DFT results

## cuprostibite (Cu2Sb)
vdW-DF2 results
remark: doubtful: it includes the strain energy of another functional's geometry
heat of formation: 0.3 eV atom⁻¹
expt.: formation enthalpy = -12.6 kJ/mol (γ)

## Ni7Pt5FeMn3 (P2, no. 3)
DFT (PBEsol) results
heat of formation: -0.2 eV atom⁻¹

## VHfSe2Te2 (Pm, no. 6)
PBE+D3(BJ) results
heat of formation: -0.8 eV atom⁻¹

## ε-InSe (P-6m2)
r2SCAN meta-GGA results
remark: doubtful: it includes the strain energy of another functional's geometry
heat of formation: -0.7 eV atom⁻¹
expt.: InSe (R3m): formation enthalpy = -118 kJ/mol (at 298 K)

## zinc-blende CdSe (F-43m)
r2SCAN meta-GGA results
remark: doubtful: it includes the strain energy of another functional's geometry
heat of formation: -0.7 eV atom⁻¹
expt.: CdSe (α, P63mc): formation enthalpy = -0.7607 eV/atom (298.15 K, Knudsen/torsion effusion)

## AgAu4CuSn6 (R3)
r2SCAN meta-GGA results
heat of formation: -0.1 eV atom⁻¹

## IrNiCoSi6 (Imm2, no. 44)
r²SCAN+rVV10 results
heat of formation: -0.5 eV atom⁻¹

## ordered TlGaS0.5Te1.5 (Cmcm, no. 63)
MACE-MPA-0 (machine-learned potential) results
heat of formation: -0.4 eV atom⁻¹

## GaAl5Se3S3, 2D slab
DFT (PBEsol) results
heat of formation: -0.7 eV atom⁻¹

## ordered Mg0.25Zn0.375Cd0.375O (Pm, no. 6)
MACE-MPA-0+D3(BJ) (machine-learned potential) results
heat of formation: -1.7 eV atom⁻¹

## rhombohedral In2O3
DFT (PBE) results
remark: doubtful: it includes the strain energy of another functional's geometry
heat of formation: -1.5 eV atom⁻¹
expt.: formation enthalpy = -925.92 kJ/mol, or -1.9193 eV/atom (α, 298 K)

## LiPO2H2 (C2/m, no. 12)
PBE+D3(BJ) results
heat of formation: -1.4 eV atom⁻¹

## ordered SnZr0.5Ti0.5O3 (P4mm, no. 99)
DFT (PBE) results
heat of formation: -2.4 eV atom⁻¹

## WAsI (Pm, no. 6)
rev-vdW-DF2 results
heat of formation: 0.1 eV atom⁻¹

## ordered Sc0.5In0.5N (P4/mmm, no. 123)
r²SCAN+SOC results
remark: doubtful: it includes the strain energy of another functional's geometry
heat of formation: -1.0 eV atom⁻¹

## ordered In0.4Ga0.6As0.8Sb0.2 (Cm, no. 8)
DFT (PBE) results
heat of formation: -0.3 eV atom⁻¹

## 2H-SnS2 (P-3m1, no. 164), 2D slab, layer number N = 1
DFT-LDA results
remark: doubtful: it includes the strain energy of another functional's geometry
heat of formation: -0.5 eV atom⁻¹

## orthorhombic MgSiN2 (Pna21)
PET-OMat-S (machine-learned potential) results
heat of formation: -1.2 eV atom⁻¹

## WMo2S6 (Cm)
r²SCAN+D3(BJ) results
heat of formation: -1.0 eV atom⁻¹

## Al3PdNi2Y3 (P-6, no. 174)
r2SCAN meta-GGA results
heat of formation: -0.7 eV atom⁻¹

## B2NP (R3m, no. 160)
DFT (PBE) results
remark: doubtful: it includes the strain energy of another functional's geometry
heat of formation: -0.3 eV atom⁻¹

## ReTa3S4Te4 (Pm, no. 6)
DFT (PBEsol) results
remark: doubtful: it includes the strain energy of another functional's geometry
heat of formation: -0.7 eV atom⁻¹

## In4Ga4S3Se5 (Pm)
DFT-LDA results
heat of formation: -0.6 eV atom⁻¹

## GaAl2In3Sb6 (C2, no. 5)
PET-OMAD-S (machine-learned potential) results
heat of formation: -0.1 eV atom⁻¹

## AlSr3N3 (P6_3/m, no. 176)
DFT (PBE) results
remark: doubtful: it includes the strain energy of another functional's geometry
heat of formation: -0.8 eV atom⁻¹

## Ta2WMoSi8 (Cmm2)
PET-OMAD-S (machine-learned potential) results
heat of formation: -0.5 eV atom⁻¹

## ordered GeS0.25Se0.75 (Pm, no. 6)
rVV10 results
heat of formation: -0.3 eV atom⁻¹

## Al4Ni11Cu (Pm-3m, no. 221)
r2SCAN meta-GGA results
heat of formation: -0.4 eV atom⁻¹

## Sn6WMo2 (C222, no. 21)
DFT (PBE) results
remark: doubtful: it includes the strain energy of another functional's geometry
heat of formation: 0.3 eV atom⁻¹

## Ta2AlLaO8 (Cm, no. 8)
r2SCAN meta-GGA results
heat of formation: -3.2 eV atom⁻¹

## BaPbN2C2S2Cl2 (Pm)
LAK results
remark: doubtful: it includes the strain energy of another functional's geometry
heat of formation: -1.0 eV atom⁻¹

## ordered Ta0.5Nb0.5N (P321, no. 150)
DFT (PBEsol) results
heat of formation: -1.4 eV atom⁻¹